{"formula": "silver aluminate", "sg": "Pna21", "case": "(010) biaxial strain, ε = -1.2%", "xc": "HSE06@PBE", "calculated E_g (direct) [eV]": 2.652}
{"formula": "Sr2SnS4", "sg": "Ama2", "xc": "GGA-PBEsol", "calculated E_g (direct) [eV]": 2.480}
{"formula": "WMoSe4", "sg": "P-3m1", "xc": "GGA-PBE", "calculated E_g (direct) [eV]": 1.263, "experimental value": "WMoSe4 (alloy, P63/mmc): smallest direct gap = 1.6 eV (80 K, reflectance)"}
{"formula": "PbS", "sg": "Cmcm", "xc": "rev-vdW-DF2", "calculated E_g (direct) [eV]": 1.063, "experimental value": "PbS (rocksalt, Fm-3m): smallest direct gap = 0.41 eV (300 K, direct)"}
{"formula": "Mo3S4Se2", "case": "isolated sheet, biaxially strained in plane by +0.5%", "xc": "HSE06@PBE", "calculated E_g (direct) [eV]": 2.313}
{"formula": "Ga2SeS", "case": "isolated sheet, biaxially strained in plane by +1%", "xc": "HSE06@PBE", "calculated E_g (direct) [eV]": 3.327}
{"formula": "nordenskiöldine (CaB2SnO6)", "xc": "HSEsol", "calculated E_g (direct) [eV]": 5.711}
{"formula": "CsCl-type cesium iodide", "xc": "r²SCAN", "calculated E_g (direct) [eV]": 4.579, "experimental value": "band gap = 6.37 eV"}
{"formula": "GaBNP", "sg": "R3m", "xc": "HSE06@PBE", "calculated E_g (direct) [eV]": 1.657}
{"formula": "Bi4O3Se3", "sg": "C2", "case": "cell parameters taken from Bi4O3S3", "xc": "r2SCAN+D3(BJ)-ATM", "calculated E_g (direct) [eV]": 1.082}
{"formula": "GaInO3", "sg": "R32", "case": "+0.75% [0001] uniaxial strain", "xc": "HSE06@PBE", "calculated E_g (direct) [eV]": 3.333, "experimental value": "unstrained GaInO3 (β-Ga2O3 type, C2/m): band gap = 3.3 eV (approximate)"}
{"formula": "SrSc2HfO6", "sg": "Imm2", "case": "at 16 GPa", "xc": "B3LYP", "calculated E_g (direct) [eV]": 6.048}